BiScSe2Te (space group R3m, #160) by PBE+D3(BJ) (remark: without LO-TO splitting) -> highest Γ-point phonon frequency 248 cm⁻¹
Ga5InN6 (space group Cm, #8), -1% biaxial strain in the (001) plane by PET-OMat-S (machine-learned potential) -> cell volume per atom 12.3 Å³ per atom
RuNi2 (space group Fm-3m) by PET-OMat-S (machine-learned potential) -> ΔEf 0.77 eV per atom
bcc Ni by revPBE -> average DOS within approximately ±0.2 eV of the Fermi level 1.649 states/eV per atom, mean Fermi velocity ⟨vF⟩ 2.674 10⁵ m/s, spin polarisation near the Fermi level -71.62 %, maximum spin magnetic moment on a single atom 0.626 Bohr magnetons; vs experiment: Ni (Fm-3m): ordered moment = 0.6 μB (for Ni, reduced to saturation at 0 K)
full-Heusler MnNi2Ge by PBE -> density ρ 8.309 g/cc, mean NN distance 2.514 Å, lattice parameter along the a axis 5.807 Å, ⟨d⟩ from the Ge site to its 8 NNs 2.514 Å; vs experiment: a = 5.822 Å (L2_1 Heusler, cubic, 300 K, x-ray diffraction)
LaBiAl2O6 (space group R32) by MACE-MPA-0+D3(BJ) (machine-learned potential) -> ΔEf -2.94 eV per atom
rock-salt TiN (space group Fm-3m) by revTPSS -> average DOS within approximately ±0.2 eV of the Fermi level 0.412 states/eV per atom, mean Fermi velocity ⟨vF⟩ 7.213 10⁵ m/s
cubic perovskite HfSrO3 by PBEsol -> ΔEf -3.43 eV per atom; vs experiment: HfSrO3 (Pnma): formation enthalpy = -426.26 kcal/mol (298 K)
Al2NaKTe4 (space group I422, #97), +3% uniaxial strain along [001] by rev-vdW-DF2 -> cell volume per atom 30.9 Å³ per atom
ZnO (space group P4_2/mmc, #131) by AM05 (remark: doubtful) -> average DOS within approximately ±0.4 eV of the Fermi level 0.044 states/eV per atom
AgHf2 (space group Cmcm, #63) by PET-OMat-S (machine-learned potential) -> cell volume per atom 20.4 Å³ per atom
Al2AsBi (space group P3m1), on the lattice of Al2AsSb by PBEsol -> softest optical mode frequency at q = 0 (negative if unstable) 32.35 cm⁻¹
CaZn4Cu (space group Cmmm), +0.75% biaxial strain in the (001) plane by PBEsol -> average DOS within approximately ±0.2 eV of the Fermi level 0.431 states/eV per atom, mean biaxial stress (tension positive) 1.119 GPa
BeZnO2 (space group P3m1), +0.75% biaxial strain in the (0001) plane by PBEsol -> mean high-frequency relative permittivity 3.909, mean long-wavelength refractive index 1.977, Δn (ne − no) 0.045
Fe4STe3 (space group I4mm, #107), at 12 GPa by PBE+D3(BJ) -> lattice parameter along the a axis 4.876 Å, c lattice constant 11.24 Å, density ρ 7.929 g/cc, mean NN distance 2.333 Å, distance from tellurium to the closest atom in its first coordination shell 2.492 Å, longest Te–neighbour distance in the first coordination sphere 2.514 Å
TaBiSr2O6 (space group I4/m, #87) by PBE (remark: doubtful: it includes the strain energy of another functional's geometry) -> ΔEf -2.52 eV per atom
VLiF3 (space group R-3, #148), -1% biaxial strain in the (0001) plane by PBEsol -> magnetization M 0.00 μB per atom
yavapaiite-type MoBaP2O8, +1% uniaxial strain along [001] by LDA -> magnetization M 0.17 μB per atom
HfSiO4 (space group P-4m2, #115) by SevenNet-l3i5+D3(BJ) (machine-learned potential) -> ΔEf -2.72 eV per atom; vs experiment: HfSiO4 (hafnon (zircon structure), I41/amd): formation enthalpy = -2050.6 kJ/mol (298 K, drop solution calorimetry)
SnIn (space group Cmme, #67) by r2SCAN -> average DOS within approximately ±0.2 eV of the Fermi level 0.440 states/eV per atom, mean Fermi velocity ⟨vF⟩ 11.01 10⁵ m/s
NiZnGa2 (space group P-3m1) by PBEsol (remark: without LO-TO splitting) -> highest Γ-point phonon frequency 280 cm⁻¹
NbMoCN (space group Pm, #6) by r2SCAN -> ⟨d⟩ from the Mo site to its 4 NNs 2.190 Å
SrPbTi2O6 (space group P4/mmm), +1% biaxial strain in the (001) plane by PBE -> strain energy per atom 2.230 meV atom⁻¹, mean biaxial stress (tension positive) 3.123 GPa
ZnMg3O4 (space group P-43m, #215), -0.5% biaxial strain in the (001) plane by PBE (remark: without LO-TO splitting) -> highest Γ-point phonon frequency 522 cm⁻¹